intermetallic LaPt4Pd [P-6m2]; r2SCAN+SOC; calculated band gap: 0.00 eV
Rb3CuI2 [Immm], on the lattice of Rb3AuI2; HSE03; calculated band gap: 2.52 eV
barium lanthanum hafnium oxide (BaLa2HfO6) [R3], cell parameters taken from SrLa2HfO6; HSE06; calculated band gap: 5.55 eV
BaSiP2O8 [C2/m], P = 6 GPa; DD-r2SCANH; calculated band gap: 9.78 eV
Mg2SnSiAs4 [I-4], cell parameters taken from Cd2SnSiAs4; r2SCAN; calculated band gap: 1.43 eV
intermetallic Ba2AgCu [R3m], -2% biaxial strain parallel to (11-20); HISS; calculated band gap: 0.00 eV
HfGeTe [P4/nmm]; HSE06; calculated band gap: 0.00 eV
hexagonal Sb2Te [P-3m1]; r2SCAN+rVV10; calculated band gap: 0.00 eV
RuRh2Ag [P3m1]; PBEsol; calculated band gap: 0.00 eV
yttrium aluminum fluoride (YAlF6) [Fm-3m], -3% biaxial strain parallel to (001); revTPSS; calculated band gap: 7.96 eV
sodium silver bromide (Na2Ag3Br5) [C2/m]; r2SCAN; calculated band gap: 2.07 eV
magnesium lanthanum titanium oxide (MgLa2TiO6) [C2/m], [001] axis strained uniaxially by -1.2%; r2SCAN; calculated band gap: 3.76 eV
AuPSeS [P1]; r2SCAN; calculated band gap: 0.20 eV
intermetallic Ti2V2Ir [I4/mmm]; WC; calculated band gap: 0.00 eV
HCoO2 [Cmc2_1]; r2SCAN; calculated band gap: 0.99 eV
indium gallium nitride (In4GaN5) [R-3m]; PBEsol; calculated band gap: 0.25 eV; vs measured: Ga0.2In0.8N (alloy, P63mc): band gap = 0.98 eV (film, 10 K, photoluminescence)